ZnInGaSnN4 in Pm, no. 6 was studied in PET-OMAD-S (machine-learned potential), where its lowest ω_opt(Γ) (< 0 if imaginary) equals 94.39 cm⁻¹.
1T-HfS2 was studied in CAM-B3LYP, where its calculated band-gap energy equals 4.53 eV. When HfS2 (P-3m1) is measured, the band gap is 1.9 eV.
CsCl-type CsH in Pm-3m was studied in HSE06, where its average volume per atom equals 28.1 Å3/atom. As measured, CsH (Fm-3m) has a volume of 32.40 Å³/atom (diffraction).
Within r²SCAN+SOC, Y2ZrZn3 in C2/m, no. 12 is found to have an average volume per atom of 21.1 Å3/atom.